Simulation summary

Ge4SSe3 [#4] was studied in rev-vdW-DF2, where its volume equals 22.8 Å³ per atom.
Within RPBE, Cs2Pt3S2Se2 [#42] (remark: doubtful: it includes the strain energy of another functional's geometry) is found to have a ΔH_f of -0.65 eV atom⁻¹.
Y4PSe3 [Pm-3m] was studied in DFT-PBE (remark: doubtful), where its DOS within ~0.2 eV of E_F equals 0.481 states/eV per atom.
Within PET-MAD-S 1.6+D3(BJ) (machine-learned potential), HfSnS4 (hafnium tin sulfide) [#10] is found to have a volume of 22.7 Å³ per atom.
Within HSEsol, K4CrPtF12 (potassium chromium platinum fluoride) [#166] ((0001)-plane biaxial strain: +1.5%) is found to have a net magnetization of 0.11 μ_B/atom.
ZrTiO4 (zirconium titanium oxide) [#47] (+1% uniaxial strain parallel to [001]) was studied in DFT-PBE, where its calculated minimum direct band gap equals 1.863 eV. As measured, unstrained ZrTiO4 (alloy, Pbcn) has a band gap of 3.65 eV (diffuse reflectance at room temperature).
Within PET-OMat-S+D3(BJ) (machine-learned potential), MgZn3O4 (magnesium zinc oxide) [#121] is found to have a volume of 12.1 Å³ per atom.
Within PET-OMAD-S (machine-learned potential), ScAlN2 (scandium aluminum nitride) [#156] ((0001)-plane biaxial strain: +1.5%) is found to have a volume of 12.3 Å³ per atom.
Within DFT-PBE, TaSiC2 [P3m1] is found to have a DOS within ~0.4 eV of E_F of 0.316 states/eV per atom.
TiSiC2 [P3m1] (+1% biaxial strain in the (0001) plane) was studied in MACE-MPA-0+D3(BJ) (machine-learned potential), where its strain energy E_s equals 2.855 meV/atom and its ⟨σ_∥⟩ (tension positive) equals 3.838 GPa.
MnIrSi (manganese iridium silicide) [#62] was studied in MACE-MPA-0 (machine-learned potential), where its volume equals 14.0 Å³ per atom.
Within PET-OMat-S (machine-learned potential), Pb7SeTe6 [#12] ((001)-plane biaxial strain: -0.8%) is found to have a volume of 34.4 Å³ per atom.
Within DFT (LDA), IrNiGeSi [#31] (with the lattice vectors of IrPtGeSi) is found to have a calculated bandgap energy of 0.00 eV.
MgCuAl4O8 (magnesium copper aluminum oxide) [#216] was studied in DFT-PBE, where its max. atomic spin moment m_s equals 0.610 μ_B.
W3ZrS4Se4 [#187] was studied in optB88-vdW, where its volume equals 20.8 Å³ per atom.
Cd3BiPAs2 [#187] was studied in r²SCAN+D3(BJ) (remark: doubtful), where its DOS within ~0.2 eV of E_F equals 0.136 states/eV per atom.
Lu2ScAlO6 (lutetium scandium aluminum oxide) [#123] was studied in LAK, where its m_e* equals 0.51 m0.
Within PET-OMat-S (machine-learned potential), PbSnSeTe [#160] ((0001)-plane biaxial strain: -1.2%) is found to have a lowest optical phonon frequency at Γ (imaginary shown as negative) of 43.56 cm⁻¹.
Within SCAN, In4Al2B2Sb3As5 [#5] (remark: doubtful: it includes the strain energy of another functional's geometry) is found to have a ΔH_f of -0.06 eV atom⁻¹.
TaTi2PdSi4 (tantalum titanium palladium silicide) [#47] (at 20 gigapascals) was studied in DFT-PBEsol, where its volume equals 13.0 Å³ per atom.
K2PdC2 (potassium palladium carbide) [#164] was studied in DFT-PBE, where its elastic modulus C33 equals 243.8 GPa, its elastic modulus C44 equals 5.79 GPa and its Poisson's ratio from the Hill-averaged bulk and shear moduli equals 0.308.
Within DFT-PBE, Li4CuCoO4 [P2/m] (+0.5% biaxial strain in the (001) plane) is found to have a maximum first-shell bond length around cobalt of 1.901 angstrom and a relative change in the (001) interplanar spacing of -0.347 %.
ScInAlN3 (scandium indium aluminum nitride) [#8] ((001)-plane biaxial strain: -2.4%) was studied in DFT-PBEsol, where its volume equals 12.9 Å³ per atom.
Within DFT (LDA), Zr4As5P3 [#6] (applied [010]–[100] shear of +2.25%) is found to have a DOS within ~0.4 eV of E_F of 0.190 states/eV per atom, a strain energy E_s of 3.379 meV/atom and a τ of 2.716 GPa.